MnV<sub>10</sub> (No. 12) by SevenNet-l3i5 (machine-learned potential) → volume 13.2 Å³ per atom
InCa<sub>3</sub>N<sub>3</sub> (No. 63) by HSE06 hybrid DFT → volume 17.1 Å³ per atom
Mn5FeCo4 (P4/mmm) by MEAM (force field) → volume 11.5 Å³ per atom
Ag<sub>3</sub>Rb<sub>3</sub>As<sub>2</sub> (No. 166) by DFT (PBEsol) → volume 29.0 Å³ per atom
Zr<sub>2</sub>Hf<sub>6</sub>N (No. 225) by MACE-MPA-0 (machine-learned potential) → volume 20.3 Å³ per atom
Co<sub>4</sub>Ti<sub>5</sub>ZrSi<sub>6</sub> (No. 38) by HSE06 hybrid DFT → volume 13.6 Å³ per atom
In<sub>3</sub>MgSr<sub>4</sub> (No. 166) by HSE12s+SOC → volume 34.4 Å³ per atom
GaIr<sub>2</sub>Ti (No. 139) by PET-MAD-S 1.6 (machine-learned potential) → volume 14.4 Å³ per atom
In<sub>3</sub>Cu<sub>2</sub>Ti<sub>3</sub> (No. 189) by DFT (PBEsol) → volume 16.8 Å³ per atom
Fr2ScAgCl6 (Fm-3m) by HSE06 hybrid DFT → volume 29.9 Å³ per atom
Cr3Si-type PtMo<sub>3</sub> by r2SCAN meta-GGA → volume 15.5 Å³ per atom [observed: volume 15.50 Å³/atom (diffraction)]
TiGeO4 (P21/c) by DFT (PBEsol) → volume 10.0 Å³ per atom